{"formula": "GaB3N3P", "sg": "P3m1, trigonal", "xc": "GLLB-SC", "theoretical smallest valence-to-conduction band gap at the same k-point [eV]": 0.974}
{"formula": "Ge2SSe", "sg": "Pmc21", "case": "sheet, 3 layers", "xc": "rev-vdW-DF2", "theoretical smallest valence-to-conduction band gap at the same k-point [eV]": 1.077, "experiment": "bulk Ge2SSe (alloy, Pnma): smallest direct gap = 1.38 eV (polarised absorption and photoreflectance)"}
{"formula": "La3ScO6(010) surface", "sg": "Amm2, orthorhombic", "case": "thickness t = 4.7 Å", "xc": "HSE06", "remark": "doubtful: the cell's symmetry or starting geometry may have kept it from a lower structure", "theoretical smallest valence-to-conduction band gap at the same k-point [eV]": 2.214}
{"formula": "Sc2PtSn(010) surface", "sg": "P21/m, monoclinic", "case": "thickness t = 4.4 Å", "xc": "MGGAC", "remark": "doubtful: the gap is so narrow that the bands may be crossed or inverted", "theoretical smallest valence-to-conduction band gap at the same k-point [eV]": 0.082}
{"formula": "CsSnS3", "case": "(110) film, about 7 Å thick, with Se for the outermost S", "xc": "HISS", "theoretical smallest valence-to-conduction band gap at the same k-point [eV]": 3.396}
{"formula": "RhAsS", "sg": "P213, cubic", "xc": "SG4", "theoretical smallest valence-to-conduction band gap at the same k-point [eV]": 1.519}
{"formula": "cesium dibromoiodate(I)", "sg": "R-3m, rhombohedral", "case": "(10-10) face, thickness t = 14.8 Å", "xc": "HSE06", "theoretical smallest valence-to-conduction band gap at the same k-point [eV]": 2.979}
{"formula": "copper indium ditelluride(100) surface", "sg": "Pmn21, orthorhombic", "case": "thickness t = 4.4 Å", "xc": "HSE06", "theoretical smallest valence-to-conduction band gap at the same k-point [eV]": 1.479, "experiment": "bulk CuInTe2 (chalcopyrite, I-42d): band gap = 0.96 eV (300 K)"}